{"formula": "WS2", "sg": "P63/mmc", "xc": "PBE+D3(BJ)", "average volume per atom [Å3/atom]": 17, "measured": "volume 17.68 Å³/atom (diffraction)"}